{"formula": "Si2BAs", "sg": "R3m", "xc": "r²SCAN", "density ρ [g/cc]": 3.48, "energy above the convex hull of competing phases [meV per atom]": 193, "cohesive energy per atom [eV atom⁻¹]": 4.52}
{"formula": "orthorhombic SrBi3O7", "sg": "Pnma", "xc": "r²SCAN", "remark": "the magnetic order is undecided", "maximum on-site magnetic moment [μ_B]": 0.06, "saturation magnetization [T]": 0.02, "Fermi-level spin polarization magnitude [%]": 2, "magnetic energy difference ΔE = E_other − EFM (lowest-energy other order) [meV per magnetic atom]": 1}
{"formula": "tetragonal V5Ge3", "sg": "I4/mcm", "xc": "r²SCAN", "degree of current spin polarization (negative when minority-spin dominated) [%]": 0.00, "minimum plasma frequency over all directions [eV]": 0.93, "maximum directional plasma frequency ωp,max [eV]": 1.22, "ρλ [10⁻¹⁶ Ω m²]": 72.2, "best-axis resistivity scaling figure of merit ρ0 × λ [10⁻¹⁶ Ω m²]": 63.2, "ρ × λ (worst-case axis) [10⁻¹⁶ Ω m²]": 101.1}
{"formula": "Heusler Cu2TiIn", "sg": "Fm-3m", "xc": "r²SCAN", "r2SCAN electron-phonon resistivity at room temperature in the lowest-resistivity direction, including any SOC correction [micro-ohm cm]": 18.41}
{"formula": "cubic MgMo2O4", "sg": "Fd-3m", "xc": "r2SCANh", "theoretical bandgap energy [eV]": 2.49}
{"formula": "triclinic NiAsO3", "sg": "P1", "xc": "r²SCAN", "density ρ [g/cc]": 5.09, "energy above the convex hull of competing phases [meV per atom]": 54, "cohesive energy per atom [eV atom⁻¹]": 4.46}
{"formula": "monoclinic Na2ZnRhO4", "sg": "P2/m", "xc": "Boltzmann equation in r2SCAN", "remark": "without scattering by electrons or spins", "ratio of the largest to the smallest principal lattice thermal conductivity at room temperature calculated with r2SCAN": 2.2, "minimum over directions of the r2SCAN lattice thermal conductivity (LTC) at room temperature [W/(m K)]": 4.38, "average κL at room temperature (BTE, r2SCAN) [W/(m K)]": 6.57}
{"formula": "monoclinic hexaindium heptasulfide (In6S7)", "sg": "P2_1/m", "xc": "HSE", "theoretical minimum direct band gap [eV]": 0.81, "observed": "band gap = 0.93 eV (optical band-edge spectroscopy)"}